Crystal & Symmetry & System & experiment & Method & Remark & Theoretical minimum direct band gap [eV] \\
\hline
β-gallium(III) selenide & - & - & band gap = 1.98 eV (β, 300 K, electrical) & PBE & - & 1.05 \\
zinc bromide & I4$_{1}$/acd & - & - & HSEsol & - & 4.72 \\
titanium(IV) chloride & P2$_{1}$/c & - & - & PBE+D3 & - & 3.31 \\
SnGa$_{4}$Ba$_{4}$Se$_{12}$ & P-42$_{1}$c & structure relaxed with r2SCAN+rVV10 & band gap = 2.16 eV (tetragonal) & DD-r2SCANH with spin-orbit coupling & - & 2.75 \\
strontianite (strontium carbonate) & Pnma & - & - & r2SCAN0 & - & 7.70 \\
In$_{2}$Li$_{2}$GeSe$_{6}$ & Cc & structure relaxed with r2SCAN+rVV10 & band gap = 2.3 eV (powder) & LC-ωPBE & - & 6.75 \\
alpha-Sn$_{2}$Hg$_{3}$K$_{2}$S$_{8}$ & - & - & - & HSE06, corrected for spin-orbit coupling & - & 2.91 \\
manganese bismuth telluride & R-3m & - & band gap = 0.17 eV (single crystal, 30 K, infrared interband onset) & revTPSS & - & 0.81 \\
FeLa$_{4}$Sb$_{2}$S$_{10}$ & Pbcm & at the r²SCAN equilibrium geometry & - & PBE0 & - & 2.73 \\
cubic cesium tin trichloride & - & structure relaxed with r2SCAN+rVV10 & band gap = 2.83 eV (cubic perovskite, powder, 300 K, UV-visible diffuse reflectance) & G0W0@HSE06 & - & 2.05 \\
kesterite-type copper zinc germanium selenide & - & - & band gap = 1.38 eV (powder, diffuse reflectance) & B3LYP & - & 1.17 \\
antifluorite sodium selenide & - & structure relaxed with r2SCAN+rVV10 & - & HSE06 with spin-orbit coupling & - & 2.92 \\
B1 lutetium nitride & - & at the r²SCAN equilibrium geometry & smallest direct gap = 1.55 eV (optical absorption edge) & B3LYP & - & 2.01 \\
calcite-type gallium borate & - & at the r²SCAN equilibrium geometry & - & HSE06 with spin-orbit coupling & - & 6.25 \\
Ga$_{4}$Pb$_{4}$GeS$_{12}$ & P-42$_{1}$c & at the r²SCAN equilibrium geometry & band gap = 2.35 eV (tetragonal, approximate) & G0W0@HSE06 & - & 3.73 \\
KZn4(BO3)3 & P2/c & - & - & HSE06 & - & 4.74 \\
PtSe2 & P-3m1 & - & - & MS2 & - & 1.02 \\
K2SiO3 & P21/c & - & - & PBE0 & it relaxed far from the starting structure & 6.17 \\
1T-titanium disulfide & P-3m1 & - & - & HSEsol & - & 1.05 \\
Ho$_{2}$Ba$_{3}$P$_{4}$S$_{16}$ & Pbcn & - & - & r2SCAN0 & 4f levels left out & 4.41 \\
monoclinic lithium metaborate & - & - & optical gap = 7.56 eV (vacuum-UV transmission cutoff) & PBE0 & - & 7.87 \\
InBiBa$_{2}$S$_{5}$ & Cmc2$_{1}$ & structure relaxed with r2SCAN+rVV10 & - & G0W0@r2SCAN & - & 3.08 \\
chalcopyrite AgInS2 & I-42d & - & band gap = 1.87 eV (chalcopyrite, direct) & HSEsol & - & 1.40 \\
smithsonite (zinc carbonate) & R-3c & - & - & r2SCAN & - & 5.31 \\